ordered HgS0.75Se0.25 (space group P3m1)
functional: r2SCAN
atomic volume: 26.9 Å^3/atom

AlIn5Sb6 (space group P3m1)
functional: PET-OMAD-S (machine-learned potential)
atomic volume: 33.7 Å^3/atom

BiCsO8Re2 (space group P-3m1), -1.5% (0001) biaxial strain
functional: PET-OMAD-S (machine-learned potential)
atomic volume: 22.1 Å^3/atom

AlN2Y (space group I41/amd)
functional: MACE-MPA-0+D3(BJ) (machine-learned potential)
atomic volume: 11.7 Å^3/atom

Ge3Ta5 (space group I4/mcm), +1.5% (001) biaxial strain
functional: PBEsol
atomic volume: 16.7 Å^3/atom

AgPd6AuSn4 (space group P-3m1), at 3 GPa
functional: r2SCAN
atomic volume: 16.9 Å^3/atom

Cd2SSe (space group P-6m2), -1.2% biaxial strain in the (0001) plane
functional: PBEsol
atomic volume: 21.1 Å^3/atom

AlO4ScZn (space group R3m), -2% (0001) biaxial strain
functional: PW91
atomic volume: 10.9 Å^3/atom

Au2S4SiZn (space group I-42m), under 4 GPa
functional: r2SCAN
atomic volume: 19.5 Å^3/atom

Ba2O9SrTi3 (space group Cm)
functional: MACE-MPA-0+D3(BJ) (machine-learned potential)
atomic volume: 12.8 Å^3/atom

sodium lanthanum titanate (space group P4/mmm)
functional: r2SCAN
atomic volume: 11.7 Å^3/atom

thorium titanate (space group C2/c), under uniaxial strain of -1% in the [010] direction
functional: PBEsol
atomic volume: 11.9 Å^3/atom
measured: unstrained ThTi2O6 (C2/c): volume 12.07 Å³/atom (diffraction)

O9Pb3SnTi2 (space group P4/mmm)
functional: PBE+U
atomic volume: 13.1 Å^3/atom

MgI2 (space group R-3m)
functional: PBE+D3(BJ)
atomic volume: 33.6 Å^3/atom
measured: MgI2 (P-3m1): volume 34.18 Å³/atom (150 K, diffraction)

AuIn2 (space group R3m), under uniaxial strain of +1.5% in the [0001] direction
functional: PBE
atomic volume: 25.1 Å^3/atom
measured: unstrained AuIn2 (Fm-3m): volume 22.91 Å³/atom (diffraction)

4H-elemental silver, P63/mmc symmetry prior to optimization
functional: SCC-DFTB (tight binding)
atomic volume: 19.3 Å^3/atom
measured: volume 18.04 Å³/atom (diffraction)

body-centered cubic zirconium, under 1 GPa
functional: PET-OMat-S (machine-learned potential)
atomic volume: 22.5 Å^3/atom
measured: Zr (Im-3m) at ambient pressure: volume 23.72 Å³/atom (diffraction)

MoS4Ta (space group P-6m2)
functional: PBE+D3(BJ)
atomic volume: 18.0 Å^3/atom

MgZn2O3 (space group Imm2), -1.6% biaxial strain in the (001) plane
functional: LDA
atomic volume: 11.4 Å^3/atom

gallium(III) nitride (space group P63/mmc)
functional: rVV10
atomic volume: 16.0 Å^3/atom
measured: GaN (P63mc): volume 11.52 Å³/atom (diffraction)

ordered GaP0.4As0.4Sb0.2 (space group R3m)
functional: LDA
atomic volume: 22.3 Å^3/atom

MoSe8TiW2 (space group Pmm2), under 0.5 GPa
functional: r²SCAN+D3(BJ)
atomic volume: 20.6 Å^3/atom

ordered Na0.5Rb0.5Au (space group Fm-3m)
functional: PET-OMAD-S (machine-learned potential)
atomic volume: 27.6 Å^3/atom

Ti2TaMoAl12 (space group P4/mmm)
functional: PET-MAD-S 1.6 (machine-learned potential)
atomic volume: 15.4 Å^3/atom